Formula & Symmetry & System & Method & Remark & Result & experiment \\
\hline
SrPd5 & F-43m & - & mBEEF & - & density of electronic states g(E) within roughly 0.2 eV on either side of the Fermi level 0.690 states/eV per atom & - \\
LaTeSe2O & P4/nmm & (001) plane strained biaxially by +0.75% & r²SCAN & - & density of electronic states g(E) within roughly 0.2 eV on either side of the Fermi level 0.156 states/eV per atom; strain energy Es 1.330 meV per atom; mean biaxial stress (tension positive) 1.271 GPa & - \\
MgLa2Cu3Al4 & P-4m2 & (100) plane strained biaxially by -1.2% & PBEsol & - & density of electronic states g(E) within roughly 0.2 eV on either side of the Fermi level 0.686 states/eV per atom; strain energy Es 1.707 meV per atom; mean biaxial stress (tension positive) -1.377 GPa & - \\
MnCoZrSi2 & I-4m2 & - & SOGGA & - & density of electronic states g(E) within roughly 0.2 eV on either side of the Fermi level 0.964 states/eV per atom; spin polarization P close to the Fermi level -53.20 %; largest atomic spin magnetic moment 1.579 Bohr magnetons & - \\
Ti2PSe2 & R-3m & - & HLE17 & - & density of electronic states g(E) within roughly 0.2 eV on either side of the Fermi level 0.472 states/eV per atom & - \\
Hf3Ti2In3 & Immm & +3.6% shear deformation between [001] and [100] & r2SCAN+SOC & - & density of electronic states g(E) within roughly 0.2 eV on either side of the Fermi level 0.742 states/eV per atom & - \\
TaNbC2 & P-3m1 & - & PBEsol & doubtful & density of electronic states g(E) within roughly 0.2 eV on either side of the Fermi level 0.492 states/eV per atom & - \\
Sb4As2TeS3 & Cm & ε_[010] = -0.8%, uniaxial & rev-vdW-DF2 & - & density of electronic states g(E) within roughly 0.2 eV on either side of the Fermi level 0.030 states/eV per atom; strain energy Es 0.324 meV per atom; σ (uniaxial, tension positive) -0.486 GPa & - \\
Fe5CoPd2Ni2 & P4/mmm & -1% biaxial strain in the (001) plane & PBEsol & - & density of electronic states g(E) within roughly 0.2 eV on either side of the Fermi level 0.853 states/eV per atom; spin polarization P close to the Fermi level -56.48 %; largest atomic spin magnetic moment 2.867 Bohr magnetons; strain energy Es 0.773 meV per atom; mean biaxial stress (tension positive) -1.762 GPa & - \\
purple plague (AuAl2) & Fm-3m & ε_[110] = +1%, uniaxial & HSE06 & - & density of electronic states g(E) within roughly 0.2 eV on either side of the Fermi level 0.258 states/eV per atom; ⟨vF⟩ 12.78 10⁵ m/s & - \\
CaFe3O4 & Pm-3m & parallel spin configuration & PBEsol+SOC & - & density of electronic states g(E) within roughly 0.2 eV on either side of the Fermi level 0.705 states/eV per atom; largest atomic spin magnetic moment 3.585 Bohr magnetons; maximum absolute local orbital moment 0.085 Bohr magnetons & - \\
rock-salt lanthanum antimonide & Fm-3m & - & r²SCAN & - & density of electronic states g(E) within roughly 0.2 eV on either side of the Fermi level 0.075 states/eV per atom & - \\
BaMn2Ge2 & I4/mmm & +2% biaxial strain in the (001) plane, other dimensions held & PBEsol & - & density of electronic states g(E) within roughly 0.2 eV on either side of the Fermi level 0.661 states/eV per atom; spin polarization P close to the Fermi level -39.92 %; largest atomic spin magnetic moment 2.311 Bohr magnetons; E_MAE (easy axis > 0) 0.350 meV per atom; magnetocrystalline anisotropy energy density (positive for an easy axis) 2.668 MJ/m³; orbital magnetic moment of the most magnetic element 0.029 Bohr magnetons & unstrained BaMn2Ge2 (I4/mmm): ordered moment = 3.6 μB (for Mn, roughly, at 2 K, by neutron diffraction) \\
1T-tantalum(IV) sulfide & - & ε_[11-20] = -1%, uniaxial & r2SCAN+D3(BJ) & - & density of electronic states g(E) within roughly 0.2 eV on either side of the Fermi level 0.489 states/eV per atom; ⟨vF⟩ 5.440 10⁵ m/s; strain energy Es 1.007 meV per atom; σ (uniaxial, tension positive) -1.682 GPa & - \\
kotulskite (palladium monotelluride) & P6_3/mmc & - & HSE06 & - & density of electronic states g(E) within roughly 0.2 eV on either side of the Fermi level 0.451 states/eV per atom; ⟨vF⟩ 5.509 10⁵ m/s & - \\
Ta6FeAlGa & P-6 & ε_[0001] = +1%, uniaxial & PBEsol & - & density of electronic states g(E) within roughly 0.2 eV on either side of the Fermi level 0.595 states/eV per atom; strain energy Es 0.579 meV per atom; σ (uniaxial, tension positive) 1.296 GPa & - \\
InYPo2 & R-3m & - & HSE06 & - & density of electronic states g(E) within roughly 0.2 eV on either side of the Fermi level 0.058 states/eV per atom & - \\
Hf2CoN2 & I4/mmm & - & r²SCAN & - & density of electronic states g(E) within roughly 0.2 eV on either side of the Fermi level 0.173 states/eV per atom; spin polarization P close to the Fermi level 79.18 % & - \\
FeIr4Ni2Pd & Pm & - & PBEsol & - & density of electronic states g(E) within roughly 0.2 eV on either side of the Fermi level 1.368 states/eV per atom; spin polarization P close to the Fermi level -3.66 %; largest atomic spin magnetic moment 2.393 Bohr magnetons & - \\
Mg2Pt2Si3 & C2/m & - & BLYP & - & density of electronic states g(E) within roughly 0.2 eV on either side of the Fermi level 0.286 states/eV per atom & - \\
Cu2ZnSi2 & C2/m & (001) plane strained biaxially by +1% & LDA & - & density of electronic states g(E) within roughly 0.2 eV on either side of the Fermi level 0.305 states/eV per atom & - \\
Ta & Im-3m & - & LAK & - & density of electronic states g(E) within roughly 0.2 eV on either side of the Fermi level 1.267 states/eV per atom; ⟨vF⟩ 5.823 10⁵ m/s & - \\
SnSi7C2 & Cm & (001) plane strained biaxially by -0.8% & GFN1-xTB (tight binding) & - & density of electronic states g(E) within roughly 0.2 eV on either side of the Fermi level 0.054 states/eV per atom & - \\
CaMgAuSi2 & I-4m2 & - & AM05 & - & density of electronic states g(E) within roughly 0.2 eV on either side of the Fermi level 0.208 states/eV per atom & - \\
YCu2GeP & I4mm & in the unit cell of YRu2GeP & vdW-DF2 & doubtful & density of electronic states g(E) within roughly 0.2 eV on either side of the Fermi level 0.418 states/eV per atom & - \\
PdAuAg2Ga6 & P2 & - & r²SCAN & - & density of electronic states g(E) within roughly 0.2 eV on either side of the Fermi level 0.312 states/eV per atom & - \\
Re2SSeTe2 & R3m & - & HSE06 & - & density of electronic states g(E) within roughly 0.2 eV on either side of the Fermi level 0.392 states/eV per atom; spin polarization P close to the Fermi level 89.98 %; largest atomic spin magnetic moment 0.903 Bohr magnetons & - \\
Ga2Sb2Se3Te3 & P2/m & - & r²SCAN & - & density of electronic states g(E) within roughly 0.2 eV on either side of the Fermi level 0.399 states/eV per atom & - \\
Cd2Hg2SeTe3 & R-3m & - & PBEsol & doubtful & density of electronic states g(E) within roughly 0.2 eV on either side of the Fermi level 0.529 states/eV per atom & - \\
CuZr & Pm-3m & - & LDA & - & density of electronic states g(E) within roughly 0.2 eV on either side of the Fermi level 1.335 states/eV per atom; ⟨vF⟩ 3.104 10⁵ m/s & - \\
CoNiInSb & Pmma & (100) plane strained biaxially by -3% & HSE06 & doubtful: the cells may be in different spin or electronic states, so their differences needn't come from the stated change & density of electronic states g(E) within roughly 0.2 eV on either side of the Fermi level 0.315 states/eV per atom; spin polarization P close to the Fermi level -0.15 %; largest atomic spin magnetic moment 1.548 Bohr magnetons & - \\
La2Cu2Ag & Immm & - & PBEsol & - & density of electronic states g(E) within roughly 0.2 eV on either side of the Fermi level 0.674 states/eV per atom & - \\